Simulation summary

We ran GW (G0W0 from r2SCAN) on TlCuCdS2 [P2/c] and found that its theoretical band gap is 1.91 eV.

We ran DFT-LDA on WPtS3Se [P3m1, trigonal] and found that its theoretical band gap is 0.00 eV.

When CrAsSiO [Pmma] is calculated with HSE, the theoretical band gap is 0.00 eV.

We ran PBEsol+DMFT on FeCo3Pt [P2_1/m, monoclinic] ((001) biaxial strain, ε = -1.5%) and found that its theoretical band gap is 0.00 eV.

When HCl3 [P21/m] is calculated with HSE06+D3(BJ), the theoretical band gap is 3.60 eV.

When ZrSn2Se3S3 [R3] is calculated with HSE06+D3(BJ), the theoretical band gap is 1.10 eV.

When KHCl2 [R-3m] is calculated with DFT-LDA, the theoretical band gap is 5.20 eV.

When Mg2HgCdTe4 [P3m1, trigonal] is calculated with M08-SO, the theoretical band gap is 2.75 eV.

When brannerite-type zinc metavanadate is calculated with GW (G0W0 from PBEsol), the theoretical band gap is 3.86 eV. In experiments on it, the band gap is 2.09 eV (powder, diffuse reflectance).

When InGa6Sb4As3 [R3m, rhombohedral] is calculated with r2SCAN50, the theoretical band gap is 1.31 eV.

When PbSe (lead selenide) [I4/mmm, tetragonal] is calculated with HSE, the theoretical band gap is 0.79 eV. In the lab, PbSe (phase not stated) shows a band gap of 0.26 eV (298 K, direct, at L, optical absorption).

When Li6PO5Br [F-43m, cubic] ((001) biaxial strain, ε = +1%) is calculated with GGA-PBEsol, the theoretical band gap is 5.21 eV.

When SrB2S4 [Cccm, orthorhombic] is calculated with HSE, the theoretical band gap is 3.49 eV.

We ran GGA-PBEsol on MnV2S2Se2 [C2/m, monoclinic] (moments aligned ↑↑↓) and found that its theoretical band gap is 0.00 eV.

When CoZrF6 (cobalt hexafluorozirconate) [I4/m, tetragonal] is calculated with HSE, the theoretical band gap is 4.38 eV.

When 1T-SnSe2 [P-3m1] is calculated with HSE06+D3(BJ), the theoretical band gap is 1.12 eV. When SnSe2 (P-3m1) is measured, the band gap is 1.31 eV (indirect absorption edge at 5-300 K).

When W5TaNi2 [P-4m2, tetragonal] is calculated with HSE, the theoretical band gap is 0.00 eV.

We ran rVV10 on Bi3S4 [R-3m, rhombohedral] ((0001) biaxial strain, ε = -0.8%) and found that its theoretical band gap is 0.00 eV.

We ran HSE on TaNbWMo [F-43m, cubic] (+1.5% axial strain in the [001] direction) and found that its theoretical band gap is 0.00 eV.

When BaSr2Mg3O6 [C2, monoclinic] (+3% shear deformation between [100] and [010]) is calculated with r2SCAN+D3(BJ)-ATM+SOC, the theoretical band gap is 3.71 eV.

We ran v2-sregTM on Ti2Cu7 [C2/m, monoclinic] and found that its theoretical band gap is 0.00 eV.

We ran SCAN+rVV10 on NpFe2Si2 [I4/mmm, tetragonal] ((001) biaxial strain, ε = +4.5%) (remark: doubtful) and found that its theoretical band gap is 0.00 eV.

When ScInCr2O8 [P-3m1, trigonal] is calculated with r²SCAN, the theoretical band gap is 1.27 eV.

We ran TASK on Sr2SBr2 [R-3m, rhombohedral] and found that its theoretical band gap is 5.29 eV.